DFT results

## rhombohedral YCuF$_6$ [R-3], neutral yttrium antisite on the copper site (Y$_{Cu}$), 32-atom cell
HSE06 results
calculated largest energy gap near the Fermi level: 5.119 eV
calculated HOMO-LUMO gap: 4.056 eV
net spin magnetic moment per cell: 6 μB
largest local spin magnetic moment μ$_{spin}$: 1.341 μB

## rhombohedral CsAcS$_2$ [R-3m], sulfur-site phosphorus (P$_{S}$), 1 in 14
HSE06 results
calculated largest energy gap near the Fermi level: 1.419 eV
calculated HOMO-LUMO gap: 1.223 eV
net spin magnetic moment per cell: 1 μB
largest local spin magnetic moment μ$_{spin}$: 0.665 μB

## spinel cadmium chromium sulfide [Fd-3m], sulfur-site phosphorus (P$_{S}$), 12.5% P
HSEsol results
calculated largest energy gap near the Fermi level: 0.847 eV
calculated HOMO-LUMO gap: 0.000 eV
net spin magnetic moment per cell: 11.07 μB
largest local spin magnetic moment μ$_{spin}$: 3.135 μB
experiment: undoped CdCr2S4 (Fd-3m): optical gap = 1.57 eV (optical absorption edge at room temperature)

## monoclinic lanthanum niobate, lanthanum-site vanadium, 1 in 4
RS-DDH results
remark: doubtful
calculated largest energy gap near the Fermi level: 3.862 eV
experiment: undoped LaNbO4 (monoclinic fergusonite, C2/c): band gap = 4.35 eV (powder, UV-vis diffuse reflectance)